Computed values

formula; space group; case; measured; functional; remark; result
InLaPbTe3; Imm2; temperature: 600, bands: hse06, carriers: holes, doping: 19; -; strained cells' stresses (r2SCAN+rVV10); -; P-wave modulus M as provided to AMSET 63 GPa
Y6CaSbS7; F-43m; -; -; r2SCAN; -; incompressibility 77 GPa
SnCaN2; R-3m; -; -; r2SCAN+rVV10; -; incompressibility 162 GPa
ZnPtO2; P-4m2; (201) surface; -; r2SCAN; -; E_surf 1.29 J/m2
Zr4Hf2KAs3Te6; Amm2; -; -; r2SCAN; -; formation energy from the elements -1.16 eV/atom
Re4PbO12; Im-3m; -; -; r2SCAN; -; V/N 13.0 Å^3/atom
PtBe5; F-43m; temperature: 300; -; r2SCAN; -; c-axis lattice thermal conductivity at 300 K from the Boltzmann transport equation with r2SCAN 20.34 W/mK
Ag3O; P-31m; -; -; r2SCAN+rVV10; -; "modulus of rigidity (G) 33 GPa; Young's modulus E 92 GPa"
CaNaCsI3Br; Cmc2_1; -; -; a fit to the RPA's screening (on r2SCAN's bands); -; screening parameter μ 1.14 Å⁻¹
InCoTaLi; F-43m; -; -; r2SCAN+rVV10; -; formation energy from the elements -0.08 eV/atom
ordered Sn0.2Ge0.8Se; R3m; -; -; r2SCAN+rVV10; -; V/N 23.8 Å^3/atom
TaNbN3; R-3; -; -; r2SCAN; -; V/N 11.5 Å^3/atom
Hg3S2O7; C2/c; -; -; rev-vdW-DF2; -; magnetic moment per atom 0.00 μ_B/atom
Ga3Ni8Ti; Pmma; -; -; r2SCAN; -; "mass density 8.78 g/cm^3; energy relative to the most stable decomposition products 11 meV/atom; cohesive energy Ec 4.59 eV/atom; total density of states (TDOS) at EF 0.45 per eV per atom"
MnMgGe; Pnma; -; MnMgGe (P4/nmm): ordered moment 3.3 μB (for Mn, give or take 0.1, if the moments lie in the basal plane, at 2 K, by neutron diffraction); r2SCAN; -; "largest local moment 3.71 Bohr magnetons; Js 0.00 T; absolute DOS spin polarization at EF 0.00 %; min(E_non-FM) − EFM -157 meV per magnetic atom"
InAlO3; Pna21; -; -; r2SCAN; -; "mass density 5.59 g/cm^3; energy relative to the most stable decomposition products 70 meV/atom; cohesive energy Ec 5.41 eV/atom"
TiO2; Pbcn; -; TiO2 (rutile, P42/mnm): formation enthalpy -944 kJ/mol (298 K); HSE06; -; formation energy from the elements -3.18 eV/atom
Be4AgCu5; P4mm; spin-orbit: if heavy; -; isotropic Eliashberg theory in r2SCAN; -; r2SCAN-based isotropic Migdal–Eliashberg critical temperature corrected for spin-orbit interaction where applicable 0.0 K
ordered CuMg2.5Cd1.5I9(10-12) slab; P321; -; -; r2SCAN+rVV10; perhaps lowered by a distortion; E_surf 0.16 J/m2
CsNdCuTe3; Cmcm; -; -; optB86b-vdW; -; V/N 35.3 Å^3/atom
Cu5HgSn2Te4Se4; P-42m; -; -; isotropic Eliashberg theory in r2SCAN; -; Tc (iso. Eliashberg, r2SCAN) 0.0 K
GaNaGeAs2; R3m; temperature: 300; -; r2SCAN+rVV10; -; "κL along the highest-κ direction at 300 K (r2SCAN, BTE) 6.83 W/mK; directionally averaged lattice thermal conductivity κl at 300 K for a monoisotopic composition (Peierls–Boltzmann equation, r2SCAN) 5.26 W/mK; four-phonon scattering fraction for heat-carrying modes at 300 K from the Boltzmann transport equation with r2SCAN 14.5 %; κ-weighted median phonon MFP (r2SCAN, BTE, 300 K) 22.0 nm; r2SCAN phonon thermal conductivity in the a direction at 300 K from Boltzmann transport theory 6.83 W/mK; κph(300 K) parallel to b from the Peierls–Boltzmann equation at the r²SCAN level 6.83 W/mK"
Ta11Al4; P42/mnm; -; -; r2SCAN; -; incompressibility 186 GPa
ordered CaHgZr0.5Ti1.5O6; P2_1/c; -; -; r2SCAN; -; "mass density 6.45 g/cm^3; energy relative to the most stable decomposition products 64 meV/atom; cohesive energy Ec 5.75 eV/atom"